Task: estimate the LDA result for Ni2GeSi in Pmn21 (-2% biaxial strain in the (001) plane).
Answer: electronic DOS in a window of about ±0.2 eV centered on the Fermi energy 0.310 states/eV per atom

Task: estimate the LDA+U result for Ba2 Fe1 Nb1 O6 in P4/mmm, #123 ((001)-plane biaxial strain: +1.5%) (remark: not the ground state).
Answer: electronic DOS in a window of about ±0.2 eV centered on the Fermi energy 0.048 states/eV per atom, electron spin polarization in an energy window around E_F 47.98 %, largest local spin magnetic moment μ_spin 4.234 μB, ΔE vs. the undeformed cell 6.005 meV/atom and direction-averaged in-plane stress σ_ip (positive for tension) 5.022 GPa

In experiments on unstrained Pd3Fe (AuCu3 type, Pm-3m), the ordered moment is 2.73 μB (for Fe, literature value, atomic order possibly incomplete).
Q: What does PBEsol give for Pd3Fe in C2/m (on the lattice of Ni3Fe)?
A: The electronic DOS in a window of about ±0.2 eV centered on the Fermi energy is 1.011 states/eV per atom, the mean Fermi velocity ⟨v_F⟩ is 3.630 10⁵ m/s, the electron spin polarization in an energy window around E_F is -1.78 % and the largest local spin magnetic moment μ_spin is 2.463 μB.

Task: estimate the r2SCAN result for VSnS4 in P2/m (+1.6% uniaxial strain along [001]).
Answer: electronic DOS in a window of about ±0.2 eV centered on the Fermi energy 0.473 states/eV per atom, electron spin polarization in an energy window around E_F 70.66 % and largest local spin magnetic moment μ_spin 1.196 μB

Q: What does revTPSS give for TiNbCN in R3m?
A: The electronic DOS in a window of about ±0.2 eV centered on the Fermi energy is 0.331 states/eV per atom and the mean Fermi velocity ⟨v_F⟩ is 6.514 10⁵ m/s.

Task: estimate the LDA result for As2 Cd1 Ge1 in R3m, #160 (12 GPa).
Answer: electronic DOS in a window of about ±0.2 eV centered on the Fermi energy 0.237 states/eV per atom and mean Fermi velocity ⟨v_F⟩ 4.761 10⁵ m/s

Q: What does PBE give for Cu1 Ni1 Zr1 in P-62m, #189 (-1.5% [1-100] uniaxial strain)?
A: The electronic DOS in a window of about ±0.2 eV centered on the Fermi energy is 0.767 states/eV per atom, the ΔE vs. the undeformed cell is 0.972 meV/atom and the stress along the uniaxial loading direction (positive for tension) is -1.413 GPa.

Q: What does PBEsol give for Ag7 Li1 in Fm-3m, #225 (constrained to the LiPd7 lattice)?
A: The electronic DOS in a window of about ±0.2 eV centered on the Fermi energy is 0.276 states/eV per atom, the Hill-averaged shear modulus G_H is 61.92 GPa, the E_VRH is 169.2 GPa, the elastic constant C11 is 250.6 GPa, the elastic constant C12 is 191.1 GPa and the elastic constant C44 is 100.7 GPa.

Experiment gives Ni0.5Pt0.5 (alloy, Fm-3m) an ordered moment of 0.28 μB (for Ni, magnetic diffuse neutron scattering).
Q: What does WC give for NiPt in R-3m?
A: The electronic DOS in a window of about ±0.2 eV centered on the Fermi energy is 1.583 states/eV per atom, the mean Fermi velocity ⟨v_F⟩ is 2.954 10⁵ m/s, the electron spin polarization in an energy window around E_F is -58.53 % and the largest local spin magnetic moment μ_spin is 0.793 μB.

Task: estimate the r2SCAN+D3(BJ) result for Ge1 N2 Zn1 in P-6m2, #187 (constrained to the ZnSiN2 lattice).
Answer: electronic DOS in a window of about ±0.2 eV centered on the Fermi energy 0.256 states/eV per atom and mean Fermi velocity ⟨v_F⟩ 4.505 10⁵ m/s

Q: What does PBE give for As2 Pd2 Sr1 in P4/nmm, #129?
A: The electronic DOS in a window of about ±0.2 eV centered on the Fermi energy is 0.485 states/eV per atom.

Task: estimate the r2SCAN result for Al2 Co1 Ni2 Ti1 in Amm2, #38 (+1.6% [010] uniaxial strain).
Answer: electronic DOS in a window of about ±0.2 eV centered on the Fermi energy 0.650 states/eV per atom, ΔE vs. the undeformed cell 2.074 meV/atom and stress along the uniaxial loading direction (positive for tension) 3.377 GPa

In the lab, LaFeO3 (Pnma) shows an ordered moment of 4.4 μB (for Fe, at 110 K, by neutron diffraction, on a polycrystal).
Q: What does r2SCAN give for LaFeO3 in Pm-3m?
A: The electronic DOS in a window of about ±0.2 eV centered on the Fermi energy is 0.328 states/eV per atom, the electron spin polarization in an energy window around E_F is -41.79 % and the largest local spin magnetic moment μ_spin is 3.349 μB.

Q: What does r2SCAN give for Ta2 W3 in Fmmm, #69 (+2% [100] uniaxial strain)?
A: The electronic DOS in a window of about ±0.2 eV centered on the Fermi energy is 0.571 states/eV per atom.

Task: estimate the PBEsol result for NiAs-type PtPb.
Answer: electronic DOS in a window of about ±0.2 eV centered on the Fermi energy 0.487 states/eV per atom, mean Fermi velocity ⟨v_F⟩ 7.936 10⁵ m/s, orientationally averaged unscreened plasma frequency 6.707 eV, in-plane Drude plasma frequency 7.293 eV, unscreened plasma frequency along c 5.348 eV and ρ × λ (directional average) 9.964 10⁻¹⁶ Ω m²

Q: What does SCAN give for C15 ZrIr2?
A: The electronic DOS in a window of about ±0.2 eV centered on the Fermi energy is 0.907 states/eV per atom.